| Crystal | Symmetry | Case | Theory | Remark | Result | experiment |
|---|---|---|---|---|---|---|
| In2GaBNP3 | P1 | +1% biaxial strain in the (010) plane | r2SCAN | - | V/N 17.8 A^3/atom | - |
| C6HBr2N3O6 | C2 | at 1.5 GPa | PBEsol+D3(BJ) | doubtful | electron band mass 3.79 m₀ | - |
| monoclinic YWAs<sub>3</sub> | P2<sub>1</sub>/m, #11 | - | MVS | - | median energy of optical transitions 1.463 eV | - |
| monoclinic BiVSe<sub>4</sub> | C2/m, #12 | - | rev-vdW-DF2 | - | net spin moment 0.07 Bohr magnetons per atom | - |
| tetragonal silver bismuth sulfide | P4mm, #99 | - | PBEsol | without LO-TO splitting | top zone-centre optical mode 281 cm⁻¹ | - |
| orthorhombic InAl<sub>3</sub>As<sub>3</sub>P | Amm2, #38 | shear strain of +1.5% between the [100] and [001] directions | r2SCAN | - | median energy of optical transitions 4.718 eV; E<sub>strained</sub> − E<sub>unstrained</sub> 0.875 meV atom⁻¹; shear component of the stress tensor 0.795 GPa | - |
| ZnS | P3m1 | - | PBEsol | - | formation energy -0.81 eV per atom | ZnS (F-43m): formation enthalpy -206 kJ/mol (298 K, thermochemical tables) |
| monoclinic Mg<sub>2</sub>MnCdSeTe<sub>3</sub> | Pm, #6 | - | rSCAN | not the ground state | orientationally averaged effective hole mass (harmonic average) 0.454 m₀; max. atomic spin moment m<sub>s</sub> 4.418 μ_B | - |
| tetragonal TaMoCo<sub>4</sub>Al<sub>2</sub> | P4/mmm, #123 | - | PBEsol+SOC | - | net spin moment 0.55 Bohr magnetons per atom | - |
| trigonal Ta<sub>4</sub>Sb<sub>2</sub>AsP | P-3m1, #164 | - | r2SCAN | - | D(E) averaged from about 0.2 eV below to about 0.2 eV above E<sub>F</sub> 0.507 states/eV per atom; Hill shear modulus 36.90 GPa; Young's modulus E in the Hill approximation 102.1 GPa; elastic stiffness c11 159.3 GPa; elastic stiffness c12 135.3 GPa; elastic stiffness c13 136.2 GPa | - |
| tetragonal CaAu<sub>2</sub>Sn<sub>7</sub> | I4/mmm, #139 | +2.25% uniaxial deformation along [001] | r2SCAN | - | avg. transverse strain ε<sub>T</sub> -0.787 % | - |
| orthorhombic Fe<sub>5</sub>Ni<sub>6</sub>Al | Immm, #71 | +0.75% uniaxial deformation along [001] | PBEsol | - | first-shell Ni bond distance (max.) 2.549 Å; avg. transverse strain ε<sub>T</sub> -0.281 % | - |
| orthorhombic Ge<sub>3</sub>SeTe<sub>2</sub> | Pmmn, #59 | +2.4% uniaxial deformation along [100] | PBEsol | - | E<sub>strained</sub> − E<sub>unstrained</sub> 3.508 meV atom⁻¹; uniaxial stress (+ tensile, − compressive) 1.996 GPa | - |
| tetragonal HfTiIr<sub>4</sub>Zn<sub>2</sub> | I-4m2, #119 | - | r2SCAN | - | formation energy -0.73 eV per atom | - |
| cubic Zn<sub>3</sub>CdIr<sub>4</sub>Rh<sub>4</sub>Al<sub>4</sub> | P-43m, #215 | - | r2SCAN | - | ρ 12.02 g/cc; mean nearest-neighbour distance 2.588 Å; lattice parameter a 6.043 Å; mean distance d<sub>avg</sub> of the 8 nearest atoms from the Zn site 2.598 Å | - |
| orthorhombic copper zinc silicon sulfide | Pmn2<sub>1</sub>, #31 | +4.5% uniaxial deformation along [010] | r2SCAN | - | V/N 18.2 A^3/atom | unstrained Cu2ZnSiS4 (Pmn21): volume 18.26 Å³/atom (296 K, diffraction) |
| rhombohedral Tl<sub>3</sub>SbF<sub>6</sub> | R3, #146 | - | SevenNet-l3i5 (machine-learned potential) | - | V/N 22.1 A^3/atom | - |
| orthorhombic Mg<sub>3</sub>MnO<sub>4</sub> | Pmmm, #47 | (010)-plane biaxial strain: -1.6% | PET-OMat-S (machine-learned potential) | - | E<sub>strained</sub> − E<sub>unstrained</sub> 4.577 meV atom⁻¹; mean in-plane stress (negative in compression) -4.735 GPa | - |
| hexagonal CrW<sub>3</sub>C<sub>2</sub>N<sub>2</sub> | P-6m2, #187 | - | PBEsol | - | D(E) averaged from about 0.2 eV below to about 0.2 eV above E<sub>F</sub> 0.348 states/eV per atom | - |
| orthorhombic PbAu<sub>2</sub>SiSe<sub>4</sub> | I222, #23 | - | MS0 | - | formation energy -0.26 eV per atom | - |
| monoclinic Al<sub>7</sub>P<sub>6</sub>Sb | Cm, #8 | P = 1 GPa | r2SCAN | doubtful | electron band mass 0.32 m₀ | - |
| WPd3Rh5 | Imm2 | - | SevenNet-l3i5 (machine-learned potential) | - | wavenumber of the lowest-lying optical phonon at the Brillouin zone centre (negative if imaginary) 96.95 cm⁻¹ | - |
| monoclinic HfSnS<sub>4</sub> | C2/m, #12 | - | rev-vdW-DF2 | - | V/N 22.7 A^3/atom | - |
| monoclinic TeAsBr | C2/m, #12 | in the unit cell of TeAsI | MGGAC | doubtful | orientationally averaged effective hole mass (harmonic average) 1.006 m₀ | - |